Computed values

| Crystal | Symmetry | experiment | Theory | Cell volume per atom [Å³ per atom] |
|---|---|---|---|---|
| MoMnGe | Pnma | - | PBEsol | 13.6 |
| distorted infinite-layer CaFeO2 | - | CaFeO2 (P4/mmm): volume = 12.69 Å³/atom (diffraction) | r2SCAN+U | 12.8 |
| Y2AgCuO4 | #115 | - | r2SCAN | 13.2 |
| Ta4SnAs5 | #12 | - | r2SCAN+rVV10 | 18.6 |
| Al2SnO5 | C2/c | - | r2SCAN+rVV10 | 9.7 |
| Ti3CrC | #11 | - | r2SCAN | 14.0 |
| GaHfN2 | #166 | - | r2SCAN | 13.8 |
| TiPd5Se | P4/mmm | - | r2SCAN | 16.2 |